Computed values

hybrid DFT (HSE06) run on rhombohedral SrSiO₃ (R3̄) finished: volume per atom = 11.6 A^3/atom; vs measured: SrSiO3 (C2/c): volume = 14.92 Å³/atom (293 K, diffraction)
hybrid DFT (HSE06) run on tetragonal In₂CS (P4̄m2) finished: computed energy gap = 1.20 eV
hybrid DFT (HSE06) run on CsK3H4 (I4/mmm), +2.4% biaxial strain in the (001) plane, other dimensions held finished: computed energy gap = 3.62 eV
LAK run on orthorhombic ordered Zr₀.₂₅Ti₀.₇₅B (Pmm2) finished: N(E) within ~0.2 eV of EF = 0.583 states/eV per atom
DFT (r2SCAN) run on hexagonal CuCNS (P6₃mc), +0.5% biaxial strain in the (10-10) plane (remark: without LO-TO splitting) finished: ω_max(Γ) = 2201 cm⁻¹; vs measured: unstrained CuCNS (3-layer polytype, R3m): highest zone-centre phonon = 2173 cm⁻¹ (powder, Raman)
DFT (PBEsol) run on Ti2PtNiCu2Al2 (P-4m2) finished: lowest optical phonon frequency at Γ (imaginary shown as negative) = 68.04 cm⁻¹, phonon resistivity ρph perpendicular to c at T = 300 K = 63.95 μΩ-cm, phonon-induced electrical resistivity in the c direction at 300 K = 66.22 μΩ-cm, λ = 0.362, electron MFP at 300 K = 3.833 nm
TASK run on TlIn3H4Te4 (P1) finished: computed energy gap = 1.45 eV
DFT (PBEsol) run on monoclinic NiP₂ (C2/c) (remark: without LO-TO splitting) finished: ω_max(Γ) = 461 cm⁻¹
DFT (r2SCAN) run on BAl3N2As2 (Cm) finished: volume per atom = 14.0 A^3/atom
TM run on Cs4Bi3SbN4 (Cm) finished: computed energy gap = 0.00 eV
DFT (LDA) run on cubic SnPtPdSc (F4̄3m) finished: N(E) within ~0.2 eV of EF = 0.484 states/eV per atom, Fermi-surface average of vF = 5.493 10⁵ m/s
MS1 run on rhombohedral Zn₃CaBa₂O₃S₃ (R3), -4.5% biaxial strain in the (0001) plane finished: energy difference ΔE with respect to the unstrained lattice = 33.11 meV/atom, mean in-plane normal stress in the tension-positive convention = -6.293 GPa
MACE-MPA-0 (machine-learned potential) run on tetragonal Rh₃WMg₂ (P4/mmm) (remark: without LO-TO splitting) finished: ω_max(Γ) = 261 cm⁻¹
MACE-MPA-0 (machine-learned potential) run on monoclinic PdAg₃Nb₈ (C2/m) finished: formation enthalpy = -0.01 eV atom⁻¹
DFT (r2SCAN) run on monoclinic ordered Cd₀.₅Zn₀.₅Se₀.₂₅Te₀.₇₅ (Cm), on the lattice of Mg2Zn2SeTe3 (remark: doubtful) finished: static dielectric constant κ = 10.4
GW (G₀W₀@PBEsol) run on trigonal Mg₂SrAs₂ (P3̄m1), +1.5% uniaxial strain along [0001] finished: computed minimum vertical band gap = 2.325 eV
PBEsol+D3(BJ) run on cubic Si₃As₄ (Fd3̄m) finished: formation enthalpy = 0.11 eV atom⁻¹
PET-OMat-S (machine-learned potential) run on In2GaPSb2 (P3m1) finished: volume per atom = 30.9 A^3/atom
DFT (LDA) run on tetragonal ordered Mg₀.₇₅Zn₀.₂₅O (I4̄2m) finished: volume per atom = 11.4 A^3/atom
SevenNet-0+D3(BJ) (machine-learned potential) run on monoclinic NbInO₄ (P2/c) (remark: without LO-TO splitting) finished: ω_max(Γ) = 775 cm⁻¹; vs measured: highest zone-centre phonon = 817 cm⁻¹ (powder, Raman spectroscopy)
r2SCAN+D4+SOC run on orthorhombic In₄BSb₅ (Imm2), +1% biaxial strain in the (001) plane, other dimensions held finished: N(E) within ~0.2 eV of EF = 0.039 states/eV per atom, energy difference ΔE with respect to the unstrained lattice = 2.087 meV/atom, mean in-plane normal stress in the tension-positive convention = 1.067 GPa
DFT (PBEsol) run on cubic Al₂Ti₆N (Fm3̄m) finished: computed energy gap = 0.00 eV
DFT (PBEsol) run on monoclinic Ga₂Cd₂CaN₄ (Cm) finished: θD from elastic constants = 402.0 K
DFT (LDA) run on TiCu3 (I4/mmm), on the lattice of TiAl3 finished: magnetization M = 0.02 μB/atom
r2SCAN+D3(BJ)-ATM run on monoclinic AuRb₄HCl₂ (P2/m) finished: lowest optical phonon frequency at Γ (imaginary shown as negative) = 29.90 cm⁻¹, average electronic part of the relative permittivity = 2.706, long-wavelength index of refraction (isotropic average) = 1.645
AK13 run on Pb3O4 (Pbam) finished: computed minimum vertical band gap = 2.093 eV
MACE-MPA-0 (machine-learned potential) run on Mn3AuN (P-4m2) (remark: doubtful) finished: volume per atom = 12.5 A^3/atom
DFT (r2SCAN) run on monoclinic InSeO₃F (P2₁/m) finished: computed energy gap = 3.54 eV
DFT (r2SCAN) run on M'-YTaO4 (P2/c) finished: volume per atom = 12.3 A^3/atom; vs measured: volume = 12.21 Å³/atom (diffraction)
DFT (PBEsol) run on trigonal AlIn₅P₄As₂ (P3m1) finished: bulk modulus B0 = 65 GPa
DFT (PBEsol) run on rhombohedral YLi₂RbCl₆ (R3̄) finished: lowest optical phonon frequency at Γ (imaginary shown as negative) = 47.64 cm⁻¹, average electronic part of the relative permittivity = 2.575, long-wavelength index of refraction (isotropic average) = 1.605, birefringence (ne − no) = -0.103
HSE12s run on NiIn2 (I4/mcm) finished: volume per atom = 18.5 A^3/atom